First-principles data

alpha-tin monosulfide by LDA → optical permittivity ε_opt 19.7 [measured: electronic permittivity 19 (single crystal, along b, 300 K, oscillator fit to polarised far-infrared reflectivity)]
NaBrO3 (P213) by revPBE → optical permittivity ε_opt 2.50
rutile magnesium fluoride (P4₂/mnm) by BLYP → optical permittivity ε_opt 1.99 [measured: electronic permittivity 1.9 (rutile)]
beta-Ga2O3 (C2/m) by revPBE → optical permittivity ε_opt 4.24 [measured: electronic permittivity 3.7 (from n squared)]
rutile titanium dioxide (P4₂/mnm) by PBE+D3 → optical permittivity ε_opt 7.83 [measured: electronic permittivity 7.3 (rutile, square of refractive index)]
strontium nitrate (Pa3̄) by HSE06 → optical permittivity ε_opt 2.35 [measured: electronic permittivity 2.46]
chalcostibite copper antimony disulfide (Pnma) by PBE+D3 → optical permittivity ε_opt 14.9
barium zinc pyrophosphate (P1̄) by r2SCANh → optical permittivity ε_opt 2.76
sodium chloride by r2SCAN → optical permittivity ε_opt 2.40 [measured: electronic permittivity 2.25 (cubic)]
lithium triniobate (P2₁/c) by HSE06+D3 → optical permittivity ε_opt 4.82
calcium metaniobate (Pbcn), geometry optimized with r2SCAN by HSE06 (remark: on the structure from r²SCAN) → optical permittivity ε_opt 4.12
Ca2Ta2O7 (C2) by LDA → optical permittivity ε_opt 4.75
perovskite potassium zinc fluoride by B3LYP → optical permittivity ε_opt 2.18 [measured: electronic permittivity 2.17 (single crystal, infrared reflectivity at room temperature)]
cubic BaZrO3 (Pm-3m) by RPBE → optical permittivity ε_opt 4.85 [measured: electronic permittivity 4]
copper sulfate (Pnma) by BLYP → optical permittivity ε_opt 7.02
Nb₂Mn₄O₉ (P3̄c1) by B3LYP → optical permittivity ε_opt 4.68